Calculations on ordered Ga1.5Al0.5O3 [R3] with DFT-PBEsol yield a calculated band gap of 3.3 eV. Measurements on Ga1.5Al0.5O3 (alloy, monoclinic beta, C2/m) find a band gap of 5.15 eV (film, XPS energy loss onset).
With DFT (r2SCAN), we obtain for Y2GeSiO7 [Cm] a calculated band gap of 5.0 eV.
With DFT (r2SCAN), we obtain for Al2O3 [R3m] a calculated band gap of 5.1 eV. When Al2O3 (sapphire, R-3c) is measured, the band gap is 9.0 eV.
With DFT-PBE, we obtain for ordered Ba0.5Sr0.5TiSe3 [P4/mmm] a calculated band gap of 0.0 eV.
With DFT-PBEsol, we obtain for CdAl4 [R-3m] a calculated band gap of 0.0 eV.
Calculations on Si3GeSn2 [Imm2] (+0.5% biaxial strain in the (001) plane) with PW91 yield a calculated band gap of 0.2 eV.
With PBEsol+D3, we obtain for ordered InSe0.75S0.25 [P3m1] a calculated band gap of 0.4 eV.
With DFT (r2SCAN), we obtain for Hf2ZrTi2N5 [Imm2] (+1.6% biaxial strain in the (100) plane, other dimensions held) a calculated band gap of 0.0 eV.
With DFT-PBEsol, we obtain for TaNb2N3 [P3m1] a calculated band gap of 0.0 eV.
Calculations on KAu3S2 [C2/m] (+2.25% uniaxial strain along [001]) with revPBE+D3(BJ) yield a calculated band gap of 1.3 eV.
With PBE+D3(BJ), we obtain for A-La2O3 (+1.5% biaxial strain in the (0001) plane) a calculated band gap of 3.7 eV. In the lab, unstrained La2O3 (P-3m1) shows a band gap of 5.7 eV.
Calculations on PbCdS2 [Cm] (-1.5% uniaxial strain along [001]) with HSE06@PBE yield a calculated band gap of 1.6 eV.
With HSE06@PBE, we obtain for ordered Ga0.25Al0.75N [Cm] (-0.75% biaxial strain in the (001) plane) a calculated band gap of 4.9 eV. When Ga0.25Al0.75N (alloy, wurtzite, P63mc) is measured, the band gap is 5.25 eV (film, 300 K, deep-UV photoluminescence).
With PBE+D3(BJ), we obtain for ordered W0.5Mo0.5S2 [R3m] (+0.75% biaxial strain in the (0001) plane) a calculated band gap of 0.8 eV. When W0.5Mo0.5S2 (R3m) is measured, the band gap is 2.2 eV (nanostructure, 1 layer, 295 K, scanning tunnelling spectroscopy).
With GLLB-SC, we obtain for ordered GeS0.5Se0.5 [Pmn21] (at 4.5 GPa) a calculated band gap of 1.1 eV. When GeS0.5Se0.5 (alloy, Pnma) at ambient pressure is measured, the band gap is 1.28 eV (optical absorption).
Calculations on Al2TeO6 [P42/mnm] with DFT (r2SCAN) yield a calculated band gap of 2.4 eV.